Experiment gives Sn (Fd-3m) a volume of 34.19 Å³/atom (diffraction). When α-Sn (Fd-3m) is calculated with GGA-PBE, the volume is 37 Å³/atom.
We ran LDA on Ge$_{3}$S$_{2}$Se (I4/mmm) (remark: without LO-TO splitting) and found that its highest zone-center phonon is 197 cm-1.
When L21 LuAu$_{2}$In (+3% biaxial strain in the (001) plane, other dimensions held) is calculated with SevenNet-l3i5 (machine-learned potential), the energy relative to the unstrained cell is 22.54 meV/atom and the mean in-plane stress, positive in tension is 5.296 GPa.
We ran GGA-PBEsol on Cu3CeBa2O7 (Pmmm) and found that its density of states within about 0.4 eV of the Fermi level is 0.334 states/eV per atom.
We ran MACE-MPA-0 (machine-learned potential) on CaZrFe$_{4}$ (F$\bar{4}$3m) and found that its volume is 15 Å³/atom.
When CuIn (R$\bar{3}$m) is calculated with GGA-PBEsol, the volume is 17 Å³/atom.
We ran PW91 on AgCu$_{2}$Ga (F$\bar{4}$3m) (on the lattice of AgCu2Al) and found that its density of states within about 0.2 eV of the Fermi level is 0.266 states/eV per atom and its mean Fermi velocity is 12.12 10⁵ m/s.
In experiments on GaAs (F-43m), the volume is 22.59 Å³/atom (diffraction). We ran GGA-PBE on zinc-blende gallium arsenide (F$\bar{4}$3m) and found that its volume is 24 Å³/atom.